Calculations on the cadmium tin zinc oxide CdSnZnO₃ [Pmm2] with MACE-MPA-0 (machine-learned potential) (remark: without LO-TO splitting) yield a highest Γ-point phonon frequency of 555 cm^-1.
With PET-OMat-S (machine-learned potential), we obtain for Cd2Sn2S3Te [Pmmm] (remark: without LO-TO splitting) a highest Γ-point phonon frequency of 216 cm^-1.
Calculations on SnC₉Si₆ [P3m1] with GFN1-xTB (tight binding) (remark: without LO-TO splitting) yield a highest Γ-point phonon frequency of 1195 cm^-1.
Calculations on Pb2TiNbO6 [P4/mmm] with SevenNet-0 (machine-learned potential) (remark: without LO-TO splitting) yield a highest Γ-point phonon frequency of 463 cm^-1.
Calculations on Zr₃Si₃N₈ [R3̄m] with PET-OMat-S+D3(BJ) (machine-learned potential) (remark: without LO-TO splitting) yield a highest Γ-point phonon frequency of 877 cm^-1.
Calculations on WO2 [P63/mmc] with optB88-vdW (remark: without LO-TO splitting) yield a highest Γ-point phonon frequency of 715 cm^-1.
Experiment gives unstrained ZnS (F-43m) a highest zone-centre phonon of 277 cm⁻¹ (Raman scattering at room temperature). Calculations on wurtzite ZnS [P63mc] (+3% uniaxial strain along [1-100]) with GGA-PBE (remark: without LO-TO splitting) yield a highest Γ-point phonon frequency of 319 cm^-1.
Calculations on the barium strontium lead oxide BaSrPb₂O₆ [P4mm] with MACE-MPA-0 (machine-learned potential) (remark: without LO-TO splitting) yield a highest Γ-point phonon frequency of 591 cm^-1.